Formula & Space group & Case & Functional & Result & experiment \\
\hline
orthorhombic BaTiO$_3$ & - & - & PET-OMat-S (machine-learned potential) & atomic volume 14 Å³ per atom & volume = 12.87 Å³/atom (diffraction) \\
Sn$_2$STe & No. 129 & at 3 GPa & DFT (LDA) & atomic volume 26 Å³ per atom & - \\
Ni$_3$Co$_3$Al$_2$ & No. 187 & - & DFT (LDA) & magnetic moment per atom 0.5 μ_B/atom & - \\
PtNi$_3$Si$_4$ & No. 146 & at 6 GPa & DFT (LDA) & DOS within ~0.2 eV of E$_F$ 0.355 states/eV per atom & - \\